First-principles data

[rev-vdW-DF2] monoclinic chromium(III) chloride, nanosheet, 2-layer stack: electron affinity (EA) = 5.05 eV
[LDA] In₃Al₂P₂As₃ (Cm), neutral arsenic vacancy defect (VAs) (site 2 of 3), 30-atom host supercell, chemical potentials taken from the elemental phases (remark: doubtful: it includes the strain energy of another functional's geometry): defect formation enthalpy ΔHf = 3.83 eV
[LDA] TiCo2Mn (Fm-3m), neutral Co-on-Mn antisite, 32-atom cell, from the pure elements: defect formation enthalpy ΔHf = 0.19 eV
[PET-MAD-S 1.6 (machine-learned potential)] ordered PbS₀.₅Se₀.₅ (Pmmn), substitutional arsenic on the selenium site (AsSe), substitution level 1/8: substitution energy = 1.38 eV
[LDA] D1a MoNi₄(110), t_film = 8.1 Å: work function Φ = 4.58 eV
[rVV10] MoReS₃Se (Pm): DOS within ~0.2 eV of EF = 0.533 states/eV per atom, shear modulus (VRH average) = 28.17 GPa, E_VRH = 71.07 GPa, Poisson's ratio (Hill) = 0.261
[GGA-PBE] ZrO2 (Ccce), F substituting for O, under +1.5% of biaxial strain in the (110) plane, 12.5% F: length of lattice vector a = 5.136 Å, b-axis length = 5.203 Å, c-axis length = 5.360 Å, average nearest-neighbor distance at the 2-coordinate dopant site = 2.235 Å, relative change in volume per atom = 0.809 %
[GGA-PBEsol] NbMo3N4 (P-6m2), neutral Mo vacancy (site 2 of 2), 32-atom cell, from the pure elements: defect formation enthalpy ΔHf = 1.14 eV
[PET-OMat-S (machine-learned potential)] MnCoAl2 (P4/mmm): E_f = -0.44 eV atom⁻¹
[GGA-PBE] In2Al3N5 (R-3m), Sc substituting for In, 1 in 8: length of lattice vector a = 3.050 Å, c-axis length = 37.91 Å, average nearest-neighbor distance at the 6-coordinate dopant site = 2.260 Å, relative change in volume per atom = -0.712 %
[GGA-PBEsol] IrPtCoAl₃(110) (P4mm), t_film = 6.1 Å: surface energy = 2.16 J/m^2
[r²SCAN] As2Te3, neutral Te vacancy (site 2 of 2) in a sheet, 30-atom cell, Te-rich: defect formation enthalpy ΔHf = 0.60 eV
[LAK] Mg₉Zn₂CdO₁₂ (C2/m) (remark: doubtful: it includes the strain energy of another functional's geometry): energy of mixing ΔE_mix (reference states: Mg₃ZnO₄ and Mg₃CdO₄, both in space group R3̄m) = 13.60 meV per atom
[AM05] Cu₂SnBi (P6̄m2) (remark: doubtful): DOS within ~0.4 eV of EF = 0.384 states/eV per atom
[r²SCAN] benitoite (BaTiSi₃O₉), neutral antisite titanium on the silicon sublattice (TiSi), 28-atom simulation cell: avg. 1NN radial relaxation around the defect (+ outward, − inward) = 0.167 Å, greatest distance moved by any host atom = 0.232 Å
[revPBE] CdAl₄ (R3̄m), neutral cadmium vacancy defect (VCd), cadmium-rich, 35 atoms/cell (remark: doubtful: it includes the strain energy of another functional's geometry): defect formation enthalpy ΔHf = -0.44 eV
[RPBE] BaSiGe (I41md) (remark: doubtful: it includes the strain energy of another functional's geometry): energy of mixing ΔE_mix (reference states: BaGe₂ and BaSi₂, both in space group I41/amd) = 13.85 meV per atom
[TPSS] W₂Mo₂Ge₃Si₅ (Amm2), substitutional tin on the tungsten site (SnW) (next to 3 Ge and 7 Si), 25% Sn substitution: DOS within ~0.4 eV of EF = 0.354 states/eV per atom
[PET-MAD-S 1.6 (machine-learned potential)] In₂AlPAs₂ (Cm): lowest Γ-point phonon frequency excluding acoustic modes (imaginary reported as negative) = 64.15 cm^-1
[LDA] stishovite (silica) (P4₂/mnm): V/N = 7.7 Å³ per atom [experimental value: volume = 7.75 Å³/atom (diffraction)]
[GGA-PBE] Pt₆SiGe₂ (P6̄): V/N = 15.6 Å³ per atom
[GGA-PBE] NiPtO₄ (P2/m), nanosheet, number of layers: 1: computed band gap = 0.58 eV
[LDA] WGeSi (I4mm), (110) surface, 11.6 Å film: surface energy = 2.33 J/m^2
[PET-OMAD-S (machine-learned potential)] zinc-blende boron phosphide(110) (F4̄3m), t_film = 7.9 Å: surface energy = 2.24 J/m^2